Benchmark for CsCl-type ScRh

Band gap
- calculated, DFT-HSE06: 0.00 eV
- calculated, DFT-r2SCAN: 0.00 eV
- calculated, DFT-PBE: 0.00 eV
- calculated, MGGAC: 0.00 eV
- calculated, optB88-vdW: 0.00 eV
- calculated, HISS: 0.00 eV
- calculated, DFT (LDA): 0.00 eV
- calculated, r2SCAN+rVV10: 0.00 eV
- calculated, PBEsol+DMFT: 0.00 eV
- calculated, DFT-PBEsol: 0.00 eV
- calculated, LAK: 0.00 eV
- calculated, LDA+SOC: 0.00 eV
- calculated, rVV10: 0.00 eV
- calculated, SCAN: 0.00 eV
- measured: 0 eV (CsCl type, a metal, no gap)

Volume
- calculated, HSE06+D3: 15.67 Å³/atom
- calculated, PBE0: 16.47 Å³/atom
- calculated, PBE+D3: 16.19 Å³/atom
- calculated, AM05: 16.15 Å³/atom
- calculated, r2SCAN+D3: 16.26 Å³/atom
- calculated, DFT-r2SCAN: 16.54 Å³/atom
- calculated, DFT (LDA): 15.68 Å³/atom
- calculated, DFT-HSE06: 16.47 Å³/atom
- calculated, DFT-PBEsol: 16.19 Å³/atom
- calculated, optB88-vdW: 16.64 Å³/atom
- calculated, DFT-PBE: 16.83 Å³/atom
- calculated, r2SCAN0: 16.33 Å³/atom
- calculated, BEEF-vdW: 16.98 Å³/atom
- calculated, MACE-MPA-0 (machine-learned potential): 16.78 Å³/atom
- measured: 16.45 Å³/atom (diffraction)